Calculated properties

compound	space group	case	observed	theory	remark	result
CdZnS2	Ima2	-	-	Stillinger-Weber (force field)	-	volume 22.2 Å³/atom
InGa7Se4S4	Cm	uniaxial strain ε = +1% along [010]	-	PBE+D3(BJ)	-	calculated band-gap energy 0.98 eV
GaVCGe	R3m	-	-	PBE	-	ΔEf 0.32 eV/atom
TiMo2ReSe8	P-6m2	-	-	rev-vdW-DF2	-	ΔEf -0.61 eV/atom
MnI2	C2/m	uniaxial strain ε = -0.8% along [010]	-	rev-vdW-DF2	doubtful	CBM effective mass 1.62 m0
Nb3MoS8	Cm	(100) in-plane biaxial strain of -2.4%	-	PBE+D3(BJ)	-	D(E) averaged from about 0.4 eV below to about 0.4 eV above EF 0.502 states/eV per atom; strain-induced change in total energy 17.76 meV per atom; ⟨σ∥⟩ (tension positive) -6.510 GPa
SiZrN2	P4/mmm	-	-	r2SCAN	-	volume 11.4 Å³/atom
WMoS2Se2	P-6m2	+1.2% biaxial strain in the (0001) plane	-	optB86b-vdW	-	strain-induced change in total energy 4.125 meV per atom; ⟨σ∥⟩ (tension positive) 2.897 GPa
low quartz (SiO2)	-	under uniaxial strain of +2.25% in the [0001] direction, other dimensions fixed	unstrained SiO2 (P3221): highest zone-centre phonon = 1157 cm⁻¹ (1.5 K, infrared reflectivity fit)	PBEsol	without LO-TO splitting	highest Γ-point phonon frequency 1148 cm⁻¹
CaF2	Pnma	uniaxial strain ε = -2% along [010]	unstrained CaF2 (Fm-3m): volume = 13.59 Å³/atom (298 K, diffraction)	PBEsol	-	volume 12.1 Å³/atom
MnFe4Co3	Pm	-	-	MEAM (force field)	-	lowest optical-branch frequency at the BZ center (negative for an imaginary mode) 63.68 cm⁻¹
Ti3MoAl8	Imm2	uniaxial strain ε = -3% along [100]	-	EAM (force field)	-	strain-induced change in total energy 1.966 meV per atom; σ_uniaxial (tensile > 0) -1.265 GPa
rhombohedral BaTiO3	-	-	-	r2SCAN	-	E − E(Amm2) -0.46 meV per atom
InGaNAs	Pmm2	-	-	PBE	without LO-TO splitting	highest Γ-point phonon frequency 424 cm⁻¹
ScGaB2N4	Amm2	-	-	PBEsol	-	volume 8.9 Å³/atom
Mg7Nb4V2	R-3m	-	-	PBE	-	ΔEf 0.44 eV/atom
BiYO2Te	I4mm	uniaxial strain ε = +2.4% along [100]	-	optB88-vdW	-	calculated band-gap energy 0.78 eV
PbGeSiN4	Pm	-	-	HSE06@PBE	-	calculated lowest direct bandgap 1.560 eV
PbHgS2	P3m1	-	-	r2SCAN	-	calculated lowest direct bandgap 1.079 eV
TiCo2Al	P4/mmm	(001) in-plane biaxial strain of +2%	-	SevenNet-l3i5 (machine-learned potential)	-	volume 12.6 Å³/atom
InGa3Al2N6	Cm	-	-	PBEsol	-	volume 11.7 Å³/atom
BiInO2Se	I4mm	-	-	SevenNet-0 (machine-learned potential)	without LO-TO splitting	highest Γ-point phonon frequency 484 cm⁻¹
hP6-WB2	-	-	WB2 (P6/mmm): volume = 8.03 Å³/atom (diffraction)	PBEsol	-	volume 9.4 Å³/atom
akimotoite (MgSiO3)	-	-	C33 = 382 GPa (ilmenite, single crystal), C44 = 104 GPa (single crystal, Brillouin spectroscopy at room conditions), Poisson's ratio = 0.24 (akimotoite), longitudinal speed of sound = 10.1 km/s (ilmenite, 298 K, isotropic average from elastic moduli), transverse speed of sound = 5.9 km/s (ilmenite, 298 K, isotropic aggregate (VRH)), Debye temperature = 943 K (from elastic constants, from the density and sound velocities measured by Weidner and Ito)	PBEsol	-	elastic stiffness c33 348.0 GPa; elastic stiffness c44 100.7 GPa; polycrystalline Poisson's ratio ν (Hill average) 0.242; vL (polycrystal) 9.833 km s⁻¹; transverse acoustic velocity vT in polycrystalline form 5.735 km s⁻¹; elastic-constant Debye temperature TD 916.0 K
HfN	P63/mmc	-	-	PET-MAD-S 1.6 (machine-learned potential)	without LO-TO splitting	highest Γ-point phonon frequency 632 cm⁻¹
WMoO4	Cmmm	-	-	MACE-MPA-0 (machine-learned potential)	doubtful: it relaxed to a cell whose proportions differ from the given one's by over 8%	lowest optical-branch frequency at the BZ center (negative for an imaginary mode) 126.2 cm⁻¹
gamma-Ge3N4	Fd-3m	uniaxial strain ε = +1% along [110]	-	LDA	doubtful	orientationally averaged effective hole mass (harmonic average) 0.818 m0
NbW	P4/mmm	-	-	AM05	-	volume 16.9 Å³/atom
wurtzite AlAs	P63mc	-2% biaxial strain in the (10-10) plane	unstrained AlAs (F-43m): volume = 22.67 Å³/atom (diffraction)	AM05	-	volume 22.7 Å³/atom
LaLuAl2O6	P4/mmm	-	-	MACE-MPA-0 (machine-learned potential)	-	volume 10.5 Å³/atom
ScBi2FeO6	R3	(0001) in-plane biaxial strain of +0.75%	-	PBEsol+U	not the ground state	calculated band-gap energy 2.15 eV
Mg2SiGeO6	Cm	-	-	vdW-DF-cx	doubtful	orientationally averaged effective hole mass (harmonic average) 2.401 m0